Simulation summary

- Al2PAs (P3m1): DFT-LDA calculated Eg^dir 1.853 eV
- EuSrAsI (R3m): GGA-PBEsol average volume per atom 32.6 Å³/atom
- CoNiCu (Cm), -3% uniaxial strain along [010], other dimensions held: GGA-PBEsol electronic DOS in a window of about ±0.2 eV centered on the Fermi energy 1.067 states/eV per atom, electron spin polarization in an energy window around EF -68.52 %, maximum atom-resolved spin moment 1.603 μB, uniaxial stress σ (positive in tension) -11.86 GPa
- GaInPSb (#119): GGA-PBE relative energy E_rel (reference: Pmm2 ordering) 5.760 meV/atom
- Co2PCl (#160): rev-vdW-DF2 ΔEf -0.18 eV per atom
- GaAl2As3 (Imm2): GFN1-xTB (tight binding) average volume per atom 22.4 Å³/atom
- Al4CuAg (#123): GGA-PBE average volume per atom 18.0 Å³/atom
- WMo3SeTe7 (P3m1), +1.5% biaxial strain in the (0001) plane: PBE0@PBE calculated Eg^dir 1.748 eV
- rutile VO2, collinear AFM, moments changing sign from one (101) plane to the next: GGA-PBEsol average volume per atom 9.6 Å³/atom; vs experiment: VO2 (P42/mnm): volume = 9.77 Å³/atom (diffraction)
- VN (P63/mmc), started as NiAs type: DFT-LDA electronic DOS in a window of about ±0.2 eV centered on the Fermi energy 0.497 states/eV per atom, Fermi-surface average of vF 2.750 10⁵ m/s
- MoS (#194): GGA-PBE (remark: doubtful: it includes the strain energy of another functional's geometry) ΔEf -0.10 eV per atom
- Ruddlesden-Popper TiSr2O4, +2% biaxial (110) strain at constant perpendicular cell length: LAK (remark: doubtful) directional harmonic mean hole mass ⟨1/mh*⟩⁻¹ 1.593 m0
- ReNbS3Te (#156): vdW-DF-C09 (remark: doubtful: it includes the strain energy of another functional's geometry) ΔEf -0.73 eV per atom
- TiSiO4 (F-43m): r2SCAN meta-GGA G_Hill 28.28 GPa, E_VRH 78.73 GPa, C11 145.7 GPa, C12 109.7 GPa, C44 38.31 GPa
- rock-salt ZrC: GGA-PBE electronic DOS in a window of about ±0.2 eV centered on the Fermi energy 0.154 states/eV per atom, Fermi-surface average of vF 5.636 10⁵ m/s
- Al4GaP5 (#44), uniaxial strain ∥ [010]: +1%: DFT-LDA conduction-band effective mass 0.33 m0
- Pb4S2SeTe (P3m1): PET-OMat-S (machine-learned potential) (remark: without LO-TO splitting) highest Γ-point phonon frequency 223 cm-1
- NiRhCo2 (#65): GGA-PBEsol ρ_calc 10.23 g/cm3, ⟨dNN⟩ 2.516 Å, cell parameter a 5.031 Å, cell length b 7.117 Å, unit cell dimension c 2.533 Å, Rh-site bond length averaged over the 12 nearest neighbours 2.522 Å
- MoNbW2Ge2Si6 (#6), +1% (001) biaxial strain: GGA-PBEsol cell parameter a 6.552 Å, cell length b 3.267 Å, unit cell dimension c 7.969 Å, ρ_calc 8.473 g/cm3, ⟨dNN⟩ 2.616 Å, minimum first-shell coordination distance d_min of W 2.596 Å
- CuGaSSe (P-6m2): PBE+D3(BJ) average volume per atom 20.2 Å³/atom
- ZnCdBr4 (#10): GLLB-SC conduction-band effective mass 0.31 m0
- Cd2SSe (#156), +0.8% (10-10) biaxial strain: DFT-LDA (remark: doubtful: the gap is so narrow that the bands may be inverted) directional harmonic mean hole mass ⟨1/mh*⟩⁻¹ 0.164 m0
- ZrTe2, sheet: GGA-PBE electron work function 4.87 eV
- Nb5As6 (#193): PET-OMat-S (machine-learned potential) average volume per atom 19.1 Å³/atom